Compound	Symmetry	System	Theory	Remark	Maximum local spin moment [μ_B]	experiment
Rb3MoI6	Fm-3m	at 15 GPa	DFT-LDA	doubtful: the run may have ended in a false, metastable or unconverged electronic or spin state	0.000	-
MgMn3O7	#148	-	r²SCAN	-	2.930	-
Mn4Se3Te	Pmm2	-3.6% uniaxial strain along [100], other dimensions held	optB88-vdW+U	-	4.403	-
NiO8Si2Sr3	#15	-	PBE+U	-	1.820	-
NaNdO2	#141	-	GGA-PBE	not the ground state; doubtful: the run may have ended in a false, metastable or unconverged electronic or spin state	2.876	-
pyrochlore Gd2O7Pt2	-	-	PBE+U	-	6.840	-
double perovskite Gd2MnNiO6	-	-	PBE+U	-	6.850	-
AgCoF6Y	#150	-	r²SCAN	-	2.780	-
Fe3Ge2O7Tl3	#2	-	r²SCAN	-	3.580	-
CeNiO4Sr	#107	-	GGA-PBE	-	0.584	-
BiFe2O6Sn	#146	-	PBE+U	-	4.250	-
MoNiO6Zn2	#146	-	r²SCAN	-	1.650	-
LiO5PV	#39	-	r²SCAN	-	1.040	-
ClCrO	-	free-standing 2D crystal, +2.4% in-plane biaxial strain	r²SCAN	-	2.754	-
Cu2O6TeV2	#12	-	r²SCAN	-	1.930	-
Ag2CoBi	Fm-3m	on the lattice of Ag2CoSn	GGA-PBE	-	1.336	-
C2CoN2S2	-	free-standing 2D crystal	GGA-PBE	-	0.744	-
M'-type GdO4Ta	-	-	GGA-PBEsol	-	6.784	-
Cr2Ge6Ti	#21	(001) in-plane biaxial strain of -4.5%	r²SCAN	-	2.099	-
LiMnPO4	I-4	-	mBJ	-	4.632	LiMnPO4 (Pnma): ordered moment 4.29 μB (for Mn)
Mn5O8V	#12	-	PBE+U	-	4.610	-
Na3O8V2Y	#164	-	PBE+U	-	0.000	-
SrMn2F10	Pc	-	r²SCAN	-	2.770	-
Hg2MnO6Ti	#123	-	PBE+U	-	3.253	-